How well do first-principles methods describe YGa2 (P6/mmm)?

Band gap: calculated: WC 0.00 eV; SCAN 0.00 eV; LDA+SOC 0.00 eV; PBE 0.00 eV; r²SCAN 0.00 eV; vdW-DF2 0.00 eV; HSE06 0.00 eV; optB88-vdW 0.00 eV; LAK 0.00 eV; BLYP 0.00 eV; LDA 0.00 eV; PBEsol 0.00 eV; revPBE 0.00 eV; revTPSS 0.00 eV | expt.: 0 eV (C32, a metal, no gap)
Melting point: calculated: PBEsol 1552 K | expt.: 1623 K (congruent melting)
Lattice constant a: calculated: revPBE+D3 4.185 Å; rev-vdW-DF2 4.197 Å; vdW-DF3-opt2 4.191 Å; r²SCAN 4.173 Å; MS2 4.177 Å; PBE+D3 4.185 Å; PBE0 4.192 Å; SCAN 4.173 Å; vdW-DF-cx 4.18 Å; PBE 4.22 Å; r2SCANh 4.168 Å; rVV10 4.242 Å; PBEsol 4.161 Å; HSE06 4.189 Å | expt.: 4.197 Å (polycrystal, powder X-ray diffraction); 4.217 Å (AlB2 type); 4.2 Å; 4.211 Å (diffraction)
Superconducting temperature: calculated: r²SCAN 1.6 K; r2SCAN, by McMillan's formula 1.7 K; r2SCAN, by Allen and Dynes formula 1.8 K | expt.: 1.68 K (C32)